Ag (Fm-3m) was studied in DFT-r2SCAN, where its volume equals 17.3 Å³/atom. When it is measured, the volume is 17.06 Å³/atom (diffraction). ordered Y₃Sc₀.₅Ga₀.₅N₄ (P2/m) was studied in PET-MAD-S 1.6 (machine-learned potential), where its bulk modulus equals 158 GPa.